Calculated properties

- Hf$_{3}$ZrTi$_{2}$Au$_{3}$Cu$_{3}$ in Cmm2, #35, -1.2% uniaxial strain along [001]: DFT-HSE06 N(E) within ~0.4 eV of E$_{F}$ 0.418 states/eV per atom, strain energy 1.040 meV per atom, longitudinal stress in uniaxial tension (+) or compression (−) -1.603 GPa
- TaF4 in I4/mmm: rSCAN N(E) within ~0.4 eV of E$_{F}$ 0.420 states/eV per atom
- Ba2Pt3 in P-3m1: DFT-r2SCAN N(E) within ~0.4 eV of E$_{F}$ 0.655 states/eV per atom, frequency of the highest optical mode at Γ in the computed cell 163.1 cm-1
- magnetite (Fe$_{3}$O$_{4}$): DFT-PBEsol N(E) within ~0.4 eV of E$_{F}$ 0.861 states/eV per atom, spin polarization near the Fermi level -94.01 %, largest single-site spin moment (m$_{max}$) 3.148 μB [observed: ordered moment 3.82 μB (single crystal, for Fe, 298 K, A (tetrahedral) site, 1.2% Ti, room temperature uncertain)]
- B2 NiAl: DFT-PBEsol N(E) within ~0.4 eV of E$_{F}$ 0.440 states/eV per atom, Hill shear modulus 80.68 GPa, modulus of elasticity (Hill average) 209.6 GPa, C$_{11}$ 227.3 GPa, C$_{12}$ 146.6 GPa, C$_{44}$ 127.8 GPa [observed: shear modulus 76 GPa, Young's modulus 190 GPa, C11 212 GPa, C12 143 GPa (B2, single crystal, 298 K), C44 112.1 GPa (single crystal)]
- FeCd$_{3}$Se$_{4}$ in P-42m, #111: AM05 N(E) within ~0.4 eV of E$_{F}$ 0.386 states/eV per atom, largest single-site spin moment (m$_{max}$) 3.163 μB
- La6N2Se3S in C2: r²SCAN+D4+SOC N(E) within ~0.4 eV of E$_{F}$ 0.426 states/eV per atom
- SrCe$_{3}$Hg$_{4}$ in Im-3m, #229: DFT-PBEsol N(E) within ~0.4 eV of E$_{F}$ 3.726 states/eV per atom, spin polarization near the Fermi level 64.92 %, largest single-site spin moment (m$_{max}$) 0.935 μB, CeHg–SrHg mixing energy (Pm-3m endmembers as reference) 22.8 meV per atom
- CuRhPt$_{4}$Al$_{6}$ in I4/mmm, #139: DFT-PBEsol N(E) within ~0.4 eV of E$_{F}$ 0.345 states/eV per atom
- CaInPd$_{2}$ in P4/mmm, #123: DFT-r2SCAN N(E) within ~0.4 eV of E$_{F}$ 0.334 states/eV per atom, frequency of the highest optical mode at Γ in the computed cell 256.6 cm-1, CaPd–InPd mixing energy (Pm-3m endmembers as reference) -58.66 meV per atom
- hexagonal TaB$_{2}$: sX-LDA N(E) within ~0.4 eV of E$_{F}$ 0.296 states/eV per atom
- Ni$_{3}$PtN in Pm-3m, #221: rev-vdW-DF2 N(E) within ~0.4 eV of E$_{F}$ 1.402 states/eV per atom
- CsRbPdCuCl6 in I-4m2: MGGAC N(E) within ~0.4 eV of E$_{F}$ 0.232 states/eV per atom
- WSe$_{3}$ in Imma, #74: MS0 N(E) within ~0.4 eV of E$_{F}$ 0.532 states/eV per atom
- ordered Ta$_{0.5}$Nb$_{0.5}$Ga in Pm, #6: DFT-r2SCAN N(E) within ~0.4 eV of E$_{F}$ 0.264 states/eV per atom, frequency of the highest optical mode at Γ in the computed cell 307.5 cm-1, NbGa–TaGa mixing energy (Cmcm endmembers as reference) -1.896 meV per atom
- LaPt$_{2}$Zn$_{2}$ in Fmmm, #69: DFT-r2SCAN N(E) within ~0.4 eV of E$_{F}$ 0.444 states/eV per atom
- BaTeS$_{2}$ in P4mm, #99: DFT-HSE06 N(E) within ~0.4 eV of E$_{F}$ 0.081 states/eV per atom
- TiCoS2 in P-31m: PBEsol+SOC N(E) within ~0.4 eV of E$_{F}$ 0.960 states/eV per atom, largest single-site spin moment (m$_{max}$) 1.700 μB, maximum magnitude of the site-projected orbital moment 0.126 μB
- Ta3NbW2Mo2 in I4mm: DFT-PBEsol N(E) within ~0.4 eV of E$_{F}$ 0.713 states/eV per atom, Hill shear modulus 90.45 GPa, modulus of elasticity (Hill average) 242.4 GPa, frequency of the highest optical mode at Γ in the computed cell 249.2 cm-1, Ta$_{2}$WMo–Nb$_{2}$WMo mixing energy (P4/mmm endmembers as reference) -0.705 meV per atom, Poisson's ratio (Voigt–Reuss–Hill average) 0.340
- V$_{6}$Mn$_{4}$CoPd in I4/mmm, #139: rMS-RPBEl (remark: doubtful) N(E) within ~0.4 eV of E$_{F}$ 0.832 states/eV per atom, spin polarization near the Fermi level 16.55 %, largest single-site spin moment (m$_{max}$) 2.361 μB
- Sc$_{3}$Se$_{2}$S in Cmcm, #63: r²SCAN+rVV10 N(E) within ~0.4 eV of E$_{F}$ 0.619 states/eV per atom
- HfTa$_{5}$C$_{6}$ in P-3m1, #164: rSCAN N(E) within ~0.4 eV of E$_{F}$ 0.281 states/eV per atom
- In$_{4}$Al$_{3}$N$_{2}$Sb$_{5}$ in R3m, #160: DFT-r2SCAN N(E) within ~0.4 eV of E$_{F}$ 0.178 states/eV per atom
- Ti$_{3}$CuN$_{2}$ in P6$_{3}$/mmc, #194: DFT-r2SCAN N(E) within ~0.4 eV of E$_{F}$ 0.586 states/eV per atom
- LaMn$_{2}$Ge$_{2}$N in Cmmm, #65, +2% biaxial strain in the (001) plane: DFT-HSE06 N(E) within ~0.4 eV of E$_{F}$ 0.383 states/eV per atom, largest single-site spin moment (m$_{max}$) 3.897 μB, strain energy 7.027 meV per atom, average in-plane stress (σ$_{xx}$ + σ$_{yy}$)/2 (tensile > 0) 3.143 GPa
- SrHg$_{2}$ in Cmmm, #65: DFT-r2SCAN (remark: doubtful: the cell's symmetry or starting geometry may have kept it from a lower structure) N(E) within ~0.4 eV of E$_{F}$ 0.568 states/eV per atom, frequency of the highest optical mode at Γ in the computed cell 129.9 cm-1
- BaGaSi in P4/nmm: DFT-HSE06 N(E) within ~0.4 eV of E$_{F}$ 0.352 states/eV per atom, frequency of the highest optical mode at Γ in the computed cell 272.7 cm-1
- B2 RhAl in Pm-3m: DFT-r2SCAN N(E) within ~0.4 eV of E$_{F}$ 0.322 states/eV per atom
- TaSi$_{5}$C$_{4}$Ge$_{2}$ in P3m1, #156: HSEsol N(E) within ~0.4 eV of E$_{F}$ 0.229 states/eV per atom
- TaMn$_{2}$Ga in P4/mmm, #123: DFT-HSE06 N(E) within ~0.4 eV of E$_{F}$ 0.501 states/eV per atom, spin polarization near the Fermi level -4.82 %, largest single-site spin moment (m$_{max}$) 3.902 μB
- TaGe$_{2}$ in I4/mcm, #140: DFT-HSE06 N(E) within ~0.4 eV of E$_{F}$ 0.450 states/eV per atom
- PdAg5 in P2/m: MS1 N(E) within ~0.4 eV of E$_{F}$ 0.268 states/eV per atom